{"compound": "AlB2Mn2 MAB phase", "experiment": "ordered moment = 0.71 μB (for Mn, 1.6 K, neutron powder diffraction)", "method": "DFT-LDA", "density of states within about 0.4 eV of the Fermi level [states/eV per atom]": 0.609, "spin polarisation near the Fermi level [%]": 15.29, "largest spin moment on one atom [μB]": 0.371}